Calculated properties

PdAgAu (#44) by r2SCAN => theoretical band gap 0.00 eV
vacancy-ordered double perovskite cesium hexaiodoplatinate(IV) by r²SCAN+rVV10 => theoretical band gap 0.56 eV [experiment: optical gap = 1.3 eV (powder, UV-vis-NIR with integrating sphere)]
BiCdO₂I (#38) by an optimally tuned hybrid with spin-orbit coupling => theoretical band gap 2.99 eV [experiment: BiCdO2I (alloy, I4/mmm): band gap = 2.52 eV (nanostructure, optical absorption edge)]
ThTeCl2 (P21/m) by r²SCAN+D4 => theoretical band gap 1.89 eV
RbSi3P3 (Cmc21) by HSE06 => theoretical band gap 1.70 eV
calcium diiodide (#164) by DD-RSH-CAM with spin-orbit coupling => theoretical band gap 5.52 eV [experiment: band gap = 6.0 eV]
Pt₂AuCd (#166) by PBE => theoretical band gap 0.00 eV
Lu2YON2 (Immm) by PBE => theoretical band gap 0.00 eV
BPSe4 (I-4) by GW (G₀W₀@r²SCAN) => theoretical band gap 2.26 eV
Mg₂Au₃PaO₆ (#12) by DD-r²SCANH with spin-orbit coupling => theoretical band gap 2.97 eV
Li₃ErCl₆ (#150) by r²SCAN+rVV10 (remark: 4f levels left out) => theoretical band gap 5.78 eV
K₂ZrBr₂Cl₄ (#128) by DD-r²SCANH with spin-orbit coupling => theoretical band gap 5.86 eV
bismuth oxysulphide (#58) by HSE06 => theoretical band gap 1.53 eV
lutetium oxide chloride (#129) by HSE06 => theoretical band gap 6.27 eV
LuCu3S3 (R-3) by r2SCAN => theoretical band gap 1.70 eV [experiment: LuCu3S3 (trigonal, P-3): band gap = 1.5 eV (thermal gap from conductivity)]
Be4P6N12Se (I-43m) by r2SCAN => theoretical band gap 4.79 eV
TlAsO₂ (#15) by HSE06 => theoretical band gap 2.53 eV
RbSb₄O₆I (#191) by HSE06 => theoretical band gap 3.26 eV
InAlS₃ (#36) by HSE06 => theoretical band gap 3.01 eV
Er₂CuP₂ (#194) by r2SCAN (remark: 4f levels left out) => theoretical band gap 0.00 eV
ZrHg (#123) by PBE => theoretical band gap 0.00 eV
RbSnI2Cl (Pnma) by HSE06 => theoretical band gap 1.53 eV
Rh₂AlH₂ (#139) by PBE => theoretical band gap 0.00 eV
NaLiMoO4 (Pnma) by DD-r²SCANH with spin-orbit coupling => theoretical band gap 8.01 eV